| Compound | Symmetry | Case | Theory | Remark | Result | experiment |
|---|---|---|---|---|---|---|
| Pd₃CuGa₂ | P4/mmm, No. 123 | - | vdW-DF2 | - | electronic DOS in a window of about ±0.4 eV centered on the Fermi energy 0.365 states/eV per atom | - |
| MgAu₅Bi | P4/mmm, No. 123 | - | r2SCAN | - | electronic DOS in a window of about ±0.4 eV centered on the Fermi energy 0.348 states/eV per atom | - |
| Fe₃Pt | Pm-3n, No. 223 | - | PBEsol | - | electronic DOS in a window of about ±0.4 eV centered on the Fermi energy 0.884 states/eV per atom; spin polarization near the Fermi level -42.98 %; largest single-site spin moment (m_max) 2.720 μ_B | Fe3Pt (Pm-3m): ordered moment 2.7 μB (for Fe) |
| Ca2Pd3AgSb4 | C222 | Co substituting for Pd (5-fold site), 1 in 9 | r2SCAN | - | electronic DOS in a window of about ±0.4 eV centered on the Fermi energy 0.388 states/eV per atom | - |
| La₄As₂SbBi | P2/m, No. 10 | - | rVV10 | doubtful: the average over energy may be far from the value at the Fermi level itself, and can even change the other way | electronic DOS in a window of about ±0.4 eV centered on the Fermi energy 0.210 states/eV per atom | - |
| Ru₂GaB | P2₁/m, No. 11 | Zn_{Ga} defect, 1 of 8 replaced | HSE06 | - | electronic DOS in a window of about ±0.4 eV centered on the Fermi energy 0.229 states/eV per atom | - |
| PuH₃ | P6₃/mmc, No. 194 | C_{H} defect (9-fold site), 5.56% C-doped | r2SCAN | not the ground state | electronic DOS in a window of about ±0.4 eV centered on the Fermi energy 0.390 states/eV per atom; spin polarization near the Fermi level 96.72 %; net spin magnetization integrated over the cell 26.99 μ_B; largest single-site spin moment (m_max) 4.878 μ_B | - |
| GdAu₂Si₂ | P4/nmm, No. 129 | - | PBEsol | - | electronic DOS in a window of about ±0.4 eV centered on the Fermi energy 0.784 states/eV per atom; spin polarization near the Fermi level -59.82 %; largest single-site spin moment (m_max) 6.967 μ_B | - |
| CaPd2Ga3 | P6/mmm | Ta substituting for Ca, 1 in 6 | BEEF-vdW | - | electronic DOS in a window of about ±0.4 eV centered on the Fermi energy 0.406 states/eV per atom | - |
| Ga2Al4N3As3 | P3m1 | Si substituting for As (next to 1 Al and 3 Ga), 1 in 9 | HSE06 | - | electronic DOS in a window of about ±0.4 eV centered on the Fermi energy 0.079 states/eV per atom | - |
| MoSi2-type Au₂Al | - | - | LDA | - | electronic DOS in a window of about ±0.4 eV centered on the Fermi energy 0.229 states/eV per atom | - |
| Cr2B | I4/mcm | Cl substituting for B, 12.5% Cl | r2SCAN-L | - | electronic DOS in a window of about ±0.4 eV centered on the Fermi energy 0.877 states/eV per atom | - |
| PtPd₃ | P-6m2, No. 187 | Au_{Pt} defect, 25% Au-doped | mBEEF | - | electronic DOS in a window of about ±0.4 eV centered on the Fermi energy 1.594 states/eV per atom | - |
| Sc5Zr3N8 | R-3m | P substituting for N (next to 3 Sc and 3 Zr), 1 in 16 | PBEsol | - | electronic DOS in a window of about ±0.4 eV centered on the Fermi energy 0.206 states/eV per atom | - |
| Hf₃Zr₂C₃N₂ | Cm, No. 8 | - | HSE12+SOC | doubtful: the k-mesh, or the interpolation on it, may be too coarse | electronic DOS in a window of about ±0.4 eV centered on the Fermi energy 0.172 states/eV per atom | - |
| Mg₉LaY₂ | C2/m, No. 12 | - | HSEsol | - | electronic DOS in a window of about ±0.4 eV centered on the Fermi energy 0.700 states/eV per atom | - |